Calculated properties

B1 MgS by r2SCAN+rVV10 => formation enthalpy -1.70 eV/atom [expt.: formation enthalpy = -84.39 kcal/mol (298 K)]
gamma-Si3N4 by r2SCAN+rVV10 => formation enthalpy -1.21 eV/atom [expt.: formation enthalpy = -776 kJ/mol (powder, oxide melt drop solution calorimetry)]